Simulation summary

We ran PBE on thortveitite-type manganese(II) pyrovanadate and found that its volume per atom is 12.6 A^3/atom. As measured, it has a volume of 12.85 Å³/atom (diffraction).
We ran HSE06@PBE on MgSiN2 [R-3m] and found that its calculated bandgap is 5.72 eV. In experiments on MgSiN2 (wurtzite-type superstructure, orthorhombic, Pna21), the band gap is 5.6 eV (powder, X-ray absorption and emission spectroscopy).